Computed values

- CeTaC2 [R-3m]: r²SCAN magnetic moment per atom 0.00 μB/atom
- AcN (10-10) [P63mc]: r2SCAN+rVV10 surface energy γ 0.91 J/m^2
- Ga-doped Si with a doping level of 10^20.3 cm⁻³ and a growth temperature of 1200 °C: VASP (PBEsol with hybrid band edges) log10 of the free hole concentration p in cm⁻³ 20.30, acceptor ionization energy 0.0431 eV, supersaturation Δμ 0.156 eV
- a hole in rutile SiO2 at strains of +1% and 0%: VASP (tuned hybrid, single points) energy lowering from the delocalized to the self-trapped state -0.0571 eV, hopping barrier 0.233 eV, photoionization energy of the trapped carrier 1.76 eV
- rhombohedral GaLaO3 [R-3c]: HSE theoretical direct gap E_g^dir 5.62 eV, volumetric mass density 7.25 g/cm3, energy relative to competing phases 12 meV/atom [lab value: GaLaO3 (Pnma): band gap = 4.4 eV; GaLaO3 (perovskite, Pnma): density = 7.208 g/cm³ (from unit-cell volume)]
- marcasite-type RuAs2: r2SCAN+rVV10 volumetric mass density 8.31 g/cm3, energy relative to competing phases -143 meV/atom, atomisation energy per atom 4.74 eV/atom [lab value: density = 8.25 g/cm³ (anduoite (marcasite type))]
- Ir2KSb2 [I4/mmm]: r²SCAN volumetric mass density 8.74 g/cm3, energy relative to competing phases 5 meV/atom, atomisation energy per atom 4.40 eV/atom, electronic density of states at the Fermi level N(E_F) 0.32 per eV per atom
- Si: the Si(001) surface with 2 Cl and 1 O added, structure 24084d: our DFT code (PBEsol) energy referenced to the starting point -0.68 eV
- D022 Pd3Nb: GGA-PBE volumetric mass density 10.97 g/cm3, energy relative to competing phases -111 meV/atom, atomisation energy per atom 4.97 eV/atom, electronic density of states at the Fermi level N(E_F) 0.50 per eV per atom
- Ga2TeSe [R3m]: rev-vdW-DF2 theoretical direct gap E_g^dir 0.30 eV [lab value: GaTe0.5Se0.5 (alloy, monoclinic, C2/m): band gap = 1.8 eV (nanostructure, photoluminescence)]
- In3Pt3Ho3H [P-6]: r²SCAN mean atomic volume 19.4 Å³ per atom
- CuTiGe2 (112) [P4/nmm]: RPBE energy of hydrogen adsorption with the revised Perdew–Burke–Ernzerhof (RPBE) functional -0.36 eV, energy of oxygen adsorption with the revised Perdew–Burke–Ernzerhof (RPBE) functional -0.46 eV, difference in energy of adsorption (H minus O) at the GGA-RPBE level 0.10 eV